| crystal | symmetry | method | result | measured |
|---|---|---|---|---|
| monoclinic In₂Na₂Se₃S | No. 5 | HSE06 | calculated lowest direct bandgap 2.49 eV; calculated E_gap with SO coupling 2.46 eV | NaInS0.5Se1.5 (alloy, R-3m): band gap = 2.48 eV (optical reflectance) |
| tetragonal titanium antimonide Ti₁₁Sb₅ | No. 97 | r2SCAN | V/N 18 Å³/atom | - |
| orthorhombic La₅As₄Te | No. 71 | r²SCAN+rVV10 | density of states at the Fermi level with spin-orbit coupling 0.23 per eV per atom | - |
| Ce3TiSb5 | P63/mcm | r²SCAN+rVV10 | real part of the dielectric function at 633 nm 6.2; absorptive part ε_2 of the complex permittivity for 633 nm light 21 | - |
| trigonal V₂TbK₂RbO₈ | No. 164 | r2SCAN | electron effective mass m_n* (density of states) 2.6 m₀; effective density of states in the conduction band at 300 K 1.1e+20 cm^-3; splitting between the lowest and second-lowest conduction bands 0.00 eV; effective hole mass 3.7 m₀; density of states effective mass of holes 10 m₀; N_v at 300 K 8.2e+20 cm^-3 | - |
| rhombohedral barium selenide Ba₄Se₃ | No. 166 | r²SCAN+rVV10 | mean Bader charge on barium atoms 1.24 e; mean Bader charge on selenium atoms -1.48 e | - |
| Rb2TeO4 | C2/m | r²SCAN shifted to the HSE06 gap | refractive index in the long-wavelength limit 1.64; ε_∞ 2.70; optical constant n at 589 nm 1.67; double refraction at long wavelengths 0.015; birefringence Δn at 589 nm 0.016; Abbe's number 38 | - |
| monoclinic SrCa₃Au₂ intermetallic | No. 12 | r2SCAN | product of resistivity and electron mean free path along the least favourable axis 29.8 ×10⁻¹⁶ Ω m² | - |
| Ba3GaPu2O9 | P-3m1 | r2SCAN | nearest-neighbour Ga–O distance 2.02 Å; nearest-neighbour Pu–O distance 2.15 Å; nearest-neighbour Ba–O distance 2.93 Å | - |
| cubic HfZn intermetallic | No. 221 | r2SCAN | C11 161 GPa; C12 108 GPa; C44 89.1 GPa | - |
| cubic strontium rhodium arsenide SrRh₄As₁₂ | No. 204 | r2SCAN | V/N 19 Å³/atom | - |
| rhombohedral La₃Rh₇Au₂ intermetallic | No. 166 | r2SCAN | reflectance at 450 nm 54 %; reflectance at 550 nm 58 %; reflectance at 633 nm 62 %; reflectance at 650 nm 63 % | - |